Calculated properties

crystal	space group	system	method	remark	result	measured
Cu₃Mo₂	P4/nmm	-	LDA	-	n at 193 nm 1.031	-
Al₂CaTe₄	P4̄2m	-	HSE06	-	cell volume per atom 36.9 Å^3/atom	-
PtNi4Al5	P4/m	-1% biaxial strain in the (001) plane	EAM (force field)	doubtful: it relaxed to a cell whose proportions differ from the given one's by over 8%	cell volume per atom 13.6 Å^3/atom	-
WSSe	Pm	-	rev-vdW-DF2	-	calculated minimum direct energy gap 1.189 eV	WSSe (alloy, P63/mmc): optical gap 1.77 eV (1 layer, micro-photoluminescence peak)
Mg₅SnSe₄Te₂	P3m1	-	DD-RSH-CAM	-	calculated minimum direct energy gap 2.337 eV	-
BiInZr₆	Pm3̄	-	PET-MAD-S 1.6 (machine-learned potential)	-	K0 92 GPa	-
Sn₃Pb₄S₆Se	Cm	-2% uniaxial strain along [010]	SG4	-	cell volume per atom 24.8 Å^3/atom	-
Al₂Cr₃NbC₂	P3m1	-	HISS	-	calculated E_gap 0.00 eV	-
beta-Ge3N4	P63/m	+2% biaxial strain in the (11-20) plane	PBEsol	-	harmonic mean of the directional hole effective masses 1.539 mₑ; strain energy Es 10.01 meV per atom; mean biaxial stress (tension positive) 6.498 GPa	-
AgCsAl₂O₄	P6̄m2	-	r²SCAN+D4	doubtful: the gap is so narrow that the bands may be crossed or inverted	calculated minimum direct energy gap 0.121 eV	-
Cr2GaC MAX phase	P63/mmc	+1% uniaxial strain along [0001]	PBEsol+DMFT	-	largest screened d-shell local moment in the paramagnetic phase 0.373 Bohr magnetons; highest instantaneous on-site magnetic moment of the d electrons 1.960 Bohr magnetons; quasiparticle mass renormalisation 1.368	-
Na3LuCl6	R3	-	SCAN	doubtful: it includes the strain energy of another functional's geometry	enthalpy of formation -2.28 eV atom⁻¹	-
Ga₂IBr	C2/m	-1.6% biaxial strain in the (001) plane	PET-MAD-S 1.6+D3(BJ) (machine-learned potential)	-	cell volume per atom 33.4 Å^3/atom	-
SnZnY	P6₃/mmc	-	PBEsol	-	cell volume per atom 22.3 Å^3/atom	-
Al₅In₃As₃Sb₅	R3m	-	r²SCAN	-	enthalpy of formation -0.31 eV atom⁻¹	-
fergusonite YNbO4	C2/c	-0.75% biaxial strain in the (010) plane	r²SCAN	-	strain energy Es 1.735 meV per atom; mean biaxial stress (tension positive) -2.670 GPa	-
Mg2CdZnS4	P3m1	-	r²SCAN	-	cell volume per atom 22.5 Å^3/atom	-
AlWMo₂	P4/mmm	-	PBEsol	-	K0 234 GPa	-
cadmium tin arsenide (CdSnAs₂)	Ama2	-	PET-MAD-S 1.6 (machine-learned potential)	-	cell volume per atom 28.5 Å^3/atom	-
ZnAg₂SiSeTe₃	Cm	-	r²SCAN	-	enthalpy of formation -0.25 eV atom⁻¹	-
Al₄NiPt₂Ru	Cmmm	-	LDA	-	calculated E_gap 0.00 eV	-
chrome carbide (Cr₃C₂)	P4/mbm	+0.5% biaxial strain in the (110) plane	PBEsol	-	density of electronic states g(E) within roughly 0.2 eV on either side of the Fermi level 0.933 states/eV per atom; strain energy Es 0.668 meV per atom; mean biaxial stress (tension positive) 2.725 GPa	-
magnesium tantalate (MgTa₂O₆)	C2/m	on the lattice of MgV2O6	PBEsol	-	energy at which optical absorption first reaches 10 per micrometre 4.798 eV; reflectivity R(λ = 589 nm) 12.90 %; n at 589 nm 2.121; imaginary part of the refractive index at 589 nm 0.000; n at 193 nm 2.451; imaginary part of the refractive index at 193 nm 1.118	unstrained MgTa2O6 (P42/mnm): refractive index 2.07 (in the basal plane, direct focusing in a polarizing microscope)
MgPd₅	C2/m	-	r²SCAN	-	D_calc 10.21 g/cc; average distance from each atom to its closest neighbor 2.755 Å; a-axis lattice constant 4.804 Å; b-axis length 8.349 Å; length of lattice vector c 4.798 Å; interaxial angle β in the conventional cell 110.0 °	-
Ag6Ge2O7	P21	-1% uniaxial strain along [001]	r²SCAN	-	cell volume per atom 14.5 Å^3/atom	unstrained Ag6Ge2O7 (P21): volume 14.50 Å³/atom (diffraction)
Ca5Au4Cd	P4/mmm	-	HSE06	doubtful	density of electronic states g(E) within roughly 0.2 eV on either side of the Fermi level 0.449 states/eV per atom	-
SrRuTeO6	P312	-	r²SCAN	-	D_calc 5.363 g/cc; average distance from each atom to its closest neighbor 2.016 Å; a-axis lattice constant 5.244 Å; length of lattice vector c 5.361 Å; average distance from the Ru site to its 6 nearest neighbors 1.997 Å	-
CoAu₂MgC	P4/mmm	on the lattice of MgRh2CoC	SevenNet-l3i5 (machine-learned potential)	-	VRH shear modulus G 69.71 GPa; Hill Young's modulus EH 196.6 GPa; elastic stiffness coefficient c11 547.8 GPa; elastic stiffness coefficient c12 279.0 GPa; elastic stiffness coefficient c13 248.3 GPa; elastic stiffness coefficient c33 624.5 GPa	-
In₃Hf₂Sc	Cmmm	-	r²SCAN	-	enthalpy of formation -0.32 eV atom⁻¹	-
SnW₃	Pm3̄n	-	r²SCAN	-	cell volume per atom 16.8 Å^3/atom	-
PtFe₂	P3̄m1	at 10 GPa	r²SCAN-L	-	density of electronic states g(E) within roughly 0.2 eV on either side of the Fermi level 1.086 states/eV per atom; degree of spin polarisation around EF -74.97 %; maximum atom-resolved spin moment 2.921 Bohr magnetons	-
Zn₄Cu₃Ag	P4/mmm	+1.5% uniaxial strain along [001]	LDA	-	calculated E_gap 0.00 eV	-